crystal  symmetry  system  method  atomic volume [A^3/atom]  observed
As1 I1 Mg2  R3m, rhombohedral  (0001)-plane biaxial strain: -1.5%  PET-OMAD-S (machine-learned potential)  30.6  -
Fe4 Mg1 Ni1 O8  R3m, rhombohedral  6 GPa  PET-OMat-S (machine-learned potential)  10.7  -
S2 Se1 Zn3  I-4m2, tetragonal  -  LDA  19.7  -
Ca2 Ga3 Pb3  P-4m2, tetragonal  -  PET-MAD-S 1.6 (machine-learned potential)  25.3  -
ordered PbSe0.5Te0.5  P4mm, tetragonal  -0.5% [001] uniaxial strain  LDA  29.8  -
SnGe7Si4  P3m1  +1% biaxial strain in the (0001) plane  PET-MAD-S 1.6 (machine-learned potential)  23.2  -
Mo1 Re1 Se4  P-6m2, hexagonal  -  rev-vdW-DF2  20.3  -
Al1 Zr1  Pm-3m, cubic  -  PBE  19.4  -
lithium niobate-type magnesium metatitanate  -  -  r2SCAN  10.2  MgTiO3 (R-3): volume 10.25 Å³/atom (diffraction)
Ge1 O8 Zr3  I-42m, tetragonal  +1% [100] uniaxial strain  PBE  11.2  unstrained Ge1 O8 Zr3 (I-42m): volume 10.91 Å³/atom (diffraction)
nickel  -  FM spin arrangement  AM05  10.3  Ni (Fm-3m): volume 10.94 Å³/atom (diffraction)
C4 Hf1 Si3  R3m, rhombohedral  -  RPBE  12.1  -
Al1 B3 P4  Pmm2, orthorhombic  -  GFN1-xTB (tight binding)  18.5  -
Si2CO6  C222  at 2.5 GPa  MACE-MPA-0+D3(BJ) (machine-learned potential)  11.5  -
B11 TiAu  P4/nmm  -  PET-OMat-S (machine-learned potential)  17.1  TiAu (Pm-3m): volume 17.23 Å³/atom (diffraction)
As1 I1 Lu1 Rb1  R3m, rhombohedral  -  PBE+D3(BJ)  33.2  -
AgSbOS  P3m1  -  PBEsol  18.8  -
Mn1 S1 Se1 Zn1  P3m1, trigonal  (0001)-plane biaxial strain: -0.8%  PBE  22.7  -
HfZr2Ti2N5  Immm  -1% biaxial strain in the (001) plane  PET-OMat-S (machine-learned potential)  11.0  -
Fe3 Pd1  C2/m, monoclinic  -  EAM (force field)  12.6  Fe3 Pd1 (Pm-3m): volume 13.91 Å³/atom (diffraction)
BaCaZr2O6  Imm2  -  PET-OMat-S (machine-learned potential)  14.3  -
As1 Ga1 In1 Sb1  R3m, rhombohedral  -  PBE+D3(BJ)  29.2  -
ordered In0.25Ga0.75Te  P3m1, trigonal  -  PBE+D3(BJ)  31.2  -
C3 Li2 Sn2  R3m, rhombohedral  (0001)-plane biaxial strain: +0.8%  PET-OMAD-S (machine-learned potential)  14.0  -